Calculated properties

With r2SCAN+rVV10, we obtain for SnPt2S2Se4 (C2/m) a calculated widest DOS gap near the Fermi level E_F of 0.691 eV and a calculated energy gap between occupied and unoccupied states of 0.691 eV.
Calculations on the Te_Mg defect in MgMoN2 (#194) (1 in 8) with HSE06 yield a calculated widest DOS gap near the Fermi level E_F of 0.509 eV and a calculated energy gap between occupied and unoccupied states of 0.000 eV.
With PBEsol, we obtain for Cs2AgIrCl6 (#225) a calculated widest DOS gap near the Fermi level E_F of 0.445 eV and a calculated energy gap between occupied and unoccupied states of 0.445 eV.
Calculations on an atomically thin sheet of SnPtO4 with HSE06 yield a calculated widest DOS gap near the Fermi level E_F of 3.837 eV and a calculated energy gap between occupied and unoccupied states of 3.837 eV.
With HSE06+D3, we obtain for the Si_S defect (site 1 of 8) in AsS2 (#4) (1 in 16) a calculated widest DOS gap near the Fermi level E_F of 1.420 eV and a calculated energy gap between occupied and unoccupied states of 1.420 eV.
Calculations on the Na_Ba defect in BaCO3 (#40) (1 in 6) with PBEsol yield a calculated widest DOS gap near the Fermi level E_F of 4.455 eV and a calculated energy gap between occupied and unoccupied states of 0.000 eV.
Calculations on Zn2Sn2P3Sb (#5) with HSEsol yield a calculated widest DOS gap near the Fermi level E_F of 1.074 eV and a calculated energy gap between occupied and unoccupied states of 1.074 eV.
With PBEsol, we obtain for CuBiHfS4 (#74) a calculated widest DOS gap near the Fermi level E_F of 0.277 eV and a calculated energy gap between occupied and unoccupied states of 0.277 eV.
Calculations on P substituting for S (site 1 of 3) in Mg3HgS4 (Pmn21) (1 in 16) with r2SCAN0 (remark: doubtful) yield a calculated widest DOS gap near the Fermi level E_F of 2.429 eV.
With r2SCAN-L, we obtain for In substituting for Hg (site 2 of 4) in MgCd2Hg4Te7 (P1) (1 in 8) a calculated widest DOS gap near the Fermi level E_F of 0.240 eV and a calculated energy gap between occupied and unoccupied states of 0.000 eV.
With DD-r2SCANH, we obtain for Bi2OS2 (Cmme) a calculated widest DOS gap near the Fermi level E_F of 1.462 eV and a calculated energy gap between occupied and unoccupied states of 1.462 eV. In experiments on Bi2OS2 (P4/nmm), the optical gap is 0.99 eV (from a Tauc plot that assumes a direct transition, at an unstated temperature, by diffuse reflectance, on a powder).
With HSE06, we obtain for the V_Sr⁰ defect (site 1 of 2) in SrAs (#187) (32-atom cell) a calculated widest DOS gap near the Fermi level E_F of 0.307 eV and a calculated energy gap between occupied and unoccupied states of 0.000 eV.
With HSE06, we obtain for the Ag_Ge defect in ZrGeO4 (#88) (1 in 4) a calculated widest DOS gap near the Fermi level E_F of 3.059 eV, a calculated energy gap between occupied and unoccupied states of 1.749 eV, a net spin magnetic moment per cell of 1 μB and a largest on-site spin moment of 0.288 μB.
Calculations on FrLiHgSe2 (#119) with PBEsol yield a calculated widest DOS gap near the Fermi level E_F of 0.755 eV and a calculated energy gap between occupied and unoccupied states of 0.755 eV.
Calculations on Hg3As2Cl2 (#2) with CAM-B3LYP yield a calculated widest DOS gap near the Fermi level E_F of 4.184 eV and a calculated energy gap between occupied and unoccupied states of 4.184 eV.
Calculations on rubidium-site potassium in rubidium bisulfide (R3m) (substituted fraction x = 1/12) with HSE06 yield a calculated widest DOS gap near the Fermi level E_F of 4.273 eV and a calculated energy gap between occupied and unoccupied states of 4.273 eV.
With HSE06, we obtain for the Hf_In defect in zinc-blende InAs (1 in 27) a calculated widest DOS gap near the Fermi level E_F of 0.522 eV and a calculated energy gap between occupied and unoccupied states of 0.000 eV. Measurements on undoped InAs (zincblende, F-43m) find a band gap of 0.35 eV (300 K).
Calculations on the V_S⁰ defect in NiSO4 (#63) (48-atom cell) with HSE06 (remark: not the ground state) yield a calculated widest DOS gap near the Fermi level E_F of 3.289 eV, a calculated energy gap between occupied and unoccupied states of 3.289 eV, a net spin magnetic moment per cell of 18 μB and a largest on-site spin moment of 1.786 μB.
Calculations on Cs2ZrCl6 (#225) with LAK yield a calculated widest DOS gap near the Fermi level E_F of 4.222 eV and a calculated energy gap between occupied and unoccupied states of 4.222 eV. In experiments on Cs2ZrCl6 (Fm-3m), the optical gap is 4.77 eV (nanostructure, UV-visible absorption onset).
Calculations on the Ge_P defect (next to 4 N) in P4N6O (#58) (1 in 16) with DD-r2SCANH yield a calculated widest DOS gap near the Fermi level E_F of 5.523 eV, a calculated energy gap between occupied and unoccupied states of 1.813 eV, a net spin magnetic moment per cell of 1 μB and a largest on-site spin moment of 0.224 μB.
With HSE06, we obtain for Si substituting for Ga (site 2 of 3) in Ga3Al5As7Sb (Cm) (1 in 6) a calculated widest DOS gap near the Fermi level E_F of 1.396 eV and a calculated energy gap between occupied and unoccupied states of 0.000 eV.
Calculations on the As_Te defect (next to 1 Bi and 5 Sb) in a sheet of BiSb3Se4Te2 (1 in 4) with HSE06 yield a calculated widest DOS gap near the Fermi level E_F of 0.951 eV and a calculated energy gap between occupied and unoccupied states of 0.000 eV.
Calculations on As substituting for S (site 4 of 4) in CdZn5S4Te2 (P3m1) (1 in 16) with r2SCAN yield a calculated widest DOS gap near the Fermi level E_F of 0.924 eV and a calculated energy gap between occupied and unoccupied states of 0.000 eV.
Calculations on the Sb_Si defect (site 5 of 5) in triclinic CaSi2O5 (1 in 8) with HSE06 yield a calculated widest DOS gap near the Fermi level E_F of 2.562 eV, a calculated energy gap between occupied and unoccupied states of 1.852 eV, a net spin magnetic moment per cell of 1 μB and a largest on-site spin moment of 0.231 μB.